DFT results

tetradymite-type Sb<sub>2</sub>Te<sub>2</sub>Se by HSE06 → theoretical band gap 0.39 eV [measured: band gap = 0.34 eV (296 K, optical transmission)]